First-principles data

formula & space group & case & measured & functional & result \\
\hline
Co8Ge & I4/mmm, no. 139 & neutral germanium-on-cobalt antisite defect (next to 11 Co and 1 Ge), 27-atom supercell & - & DFT (PBEsol) & density of states within about 0.4 eV of the Fermi level 1.135 states/eV per atom; spin polarisation near the Fermi level -47.76 %; net spin moment of the cell 30.53 μB; largest spin moment on one atom 1.495 μB \\
(110)-oriented TaRb3Se2Po2 surface & Fmm2, no. 42 & 21.2-Å-thick slab & - & HSE06 hybrid DFT & calculated band gap 2.2 eV \\
Heusler AlRu2Nb & - & silver-on-niobium substitution, 1/8 substitution & - & HSE06 hybrid DFT & substitution energy 4.5 eV \\
CsCl-type PdSc & - & indium-on-palladium substitution, 1/16 substitution & - & r2SCAN+SOC & substitution energy 1.0 eV \\
Ni2SrGe2 & I4/mmm, no. 139 & - & - & r2SCAN+rVV10 & density of states within about 0.2 eV of the Fermi level 0.591 states/eV per atom \\
Mg3BN3 & P63/mmc, no. 194 & tellurium-on-boron substitution, 1/6 substitution & - & r2SCAN+rVV10 & net spin moment of the cell 1 μB; largest spin moment on one atom 0.183 μB \\
Zn4HgMg3Te8 & P3m1, no. 156 & neutral vacant zinc site (site 1 of 4), vs. pure elements, 48 atoms/cell & - & r2SCAN meta-GGA & defect formation energy 2.9 eV \\
wurtzite InAs & - & - & InAs (wurtzite, P63mc): band gap = 0.44 eV (nanostructure, 300 K, polarized photocurrent spectroscopy) & HSEsol & calculated widest gap near the Fermi level 0.566 eV; calculated gap between filled and empty levels 0.566 eV \\
SnSi7C2 & Cm & neutral Si vacancy (site 7 of 7), 30-atom cell & - & TPSS & density of states within about 0.4 eV of the Fermi level 0.119 states/eV per atom \\
In4TlI5 & C2/m, no. 12 & cadmium-on-indium substitution (site 2 of 2), 1/12 substitution & - & DD-r2SCANH & calculated gap between filled and empty levels 1.172 eV; net spin moment of the cell 1 μB; largest spin moment on one atom 0.498 μB \\
(100)-oriented Ag2BaGe2 surface & I4/mmm, no. 139 & 9.1-Å-thick slab & - & PBEsol+D3(BJ) & calculated band gap 0.0 eV \\
(100)-oriented IrRuLa4 surface & Cmmm, no. 65 & 14.1-Å-thick slab & - & r2SCAN+SOC & density of states within about 0.2 eV of the Fermi level 0.657 states/eV per atom \\
Bi2MgBa2 & C2/c, no. 15 & indium-on-magnesium substitution, 1/6 substitution & - & r2SCAN meta-GGA & lattice constant a 10.44 Å; lattice constant b 14.64 Å; lattice constant c 7.241 Å; mean distance from the doped site to its 4 nearest neighbours 3.043 Å; change in volume per atom 0.594 % \\
chalcopyrite ZnGeAs2 & - & chromium-on-germanium substitution, 1/8 substitution & undoped ZnGeAs2 (chalcopyrite, I-42d): band gap = 1.15 eV (at Γ) & DFT-LDA & calculated widest gap near the Fermi level 0.322 eV; calculated gap between filled and empty levels 0.322 eV \\
Ti2HfMg3N6 & C2/m, no. 12 & silicon-on-nitrogen substitution (site 2 of 2), 1/18 substitution & - & HSE06 hybrid DFT & calculated gap between filled and empty levels 0.360 eV; net spin moment of the cell 1 μB; largest spin moment on one atom 0.240 μB \\
(11-20)-oriented Au2SbTe surface & R-3m, no. 166 & 4.0-Å-thick slab & - & r2SCAN meta-GGA & work function 4.7 eV \\